Simulation summary

compound & space group & case & measured & theory & remark & atomic volume [Å^3/atom] \\
\hline
CuPtI6 & C2/m, No. 12 & - & - & r²SCAN+D3(BJ) & - & 32.9 \\
Ca5Au4Pb & P4/mmm & - & - & r²SCAN & - & 24.8 \\
Mn2CoPd9 & I4/mmm, No. 139 & I4/mmm atomic arrangement with 56% mixed pairs & - & SevenNet-0 (machine-learned potential) & - & 15.0 \\
In2SbAs & P-6m2, No. 187 & 3 GPa & - & GGA-PBEsol & - & 24.2 \\
NiCo6Ag & P4/mmm & - & - & EAM (force field) & - & 12.0 \\
GdGa2 & P6/mmm, No. 191 & +2% axial strain in the [1-100] direction & unstrained GdGa2 (P6/mmm): volume 21.30 Å³/atom (diffraction) & PET-OMat-S (machine-learned potential) & - & 21.8 \\
Co2Pt2Cu3 & C2/m, No. 12 & biaxially strained by -0.75% in the (001) plane & - & MACE-MPA-0 (machine-learned potential) & - & 12.9 \\
Fe9Se8 & Fm-3m & - & - & GGA-PBEsol & doubtful & 16.3 \\
C5H7N11O6 & P-1, No. 2 & - & volume 9.97 Å³/atom (150 K, diffraction) & HSE06+D3(BJ) & - & 10.2 \\
Ba2SBr2 & R-3m, No. 166 & - & - & rev-vdW-DF2 & - & 37.4 \\
Ga2Se3S2 & Cm, No. 8 & - & - & r²SCAN & - & 23.9 \\
Sr2TaNO3 & Immm, No. 71 & 2 GPa & - & HSE & - & 14.5 \\
Cd3Zn3SSe5 & Cm, No. 8 & - & - & HSE & - & 25.4 \\
Ti4Mn3Fe & I4/mmm, No. 139 & -0.8% axial strain in the [001] direction & - & SevenNet-0 (machine-learned potential) & - & 13.2 \\
C5H3I2N & Fmm2 & +1.5% uniaxial strain along [100] & unstrained C5H3I2N (Fmm2): volume 16.30 Å³/atom (148 K, diffraction) & HSE06+D3 & - & 17.3 \\
Sc6SiTe4S & C2/m, No. 12 & - & - & r²SCAN & - & 23.6 \\